compound; space group; system; lab value; functional; remark; result
POF; P2_1; -; -; rVV10; -; average volume per atom 15.9 Å³ per atom
BaRu2SiP; I4mm; -2% uniaxial strain along [001]; -; r2SCAN; -; mean ε_trans 0.360 %
CdZrMg; P4/nmm; -; -; HSE06; -; average volume per atom 21.9 Å³ per atom
NdNiO2; P4/mmm; -; -; PBEsol+DMFT; 4f levels left out; calculated E_gap 0.00 eV
BiLaS; P4/nmm; (001) plane strained biaxially by -0.8%; -; PBEsol; -; "strain energy E_s 2.320 meV per atom; average in-plane normal stress (+ tensile, − compressive) -1.603 GPa"
Cu2Gd2S5; P4_2/m; -; -; HSE06; -; ΔE_f -1.23 eV atom⁻¹
OsMnBaO6; P312; -4.5% (0001) biaxial strain, out-of-plane dimension fixed; -; HSE06; doubtful; net spin moment 0.11 μ_B/atom
fcc Cr; -; -; volume 12.46 Å³/atom (diffraction); MACE-MPA-0 (machine-learned potential); -; average volume per atom 12.1 Å³ per atom
MgRuCo2C; P4/mmm; -; -; r2SCAN; without LO-TO splitting; highest-frequency Γ mode without LO–TO splitting 579 1/cm
GaCu2RhSc4; R-3m; -; -; r2SCAN; -; ΔE_f -0.60 eV atom⁻¹
SnNi2La2SiAs2; P4mm; -; -; PET-MAD-S 1.6 (machine-learned potential); -; average volume per atom 21.3 Å³ per atom
VWO4; I4_1md; -; -; r2SCAN; -; average volume per atom 10.5 Å³ per atom
Ir2RuGe; Fm-3m; -; -; GW (G0W0 from PBEsol); -; "density of states N(E) averaged over approximately E_F ± 0.2 eV 1.848 states/eV per atom; near-E_F spin polarization -33.59 %"
CuRu8; I4/mmm; -; -; PET-OMat-S (machine-learned potential); -; average volume per atom 13.7 Å³ per atom
B2ClBr5; Pm; -; -; rev-vdW-DF2; -; average volume per atom 29.9 Å³ per atom
ZnAg3Y4; P4/mmm; (001) plane strained biaxially by -1%; -; r2SCAN; -; relative change in the (001) interplanar spacing 1.203 %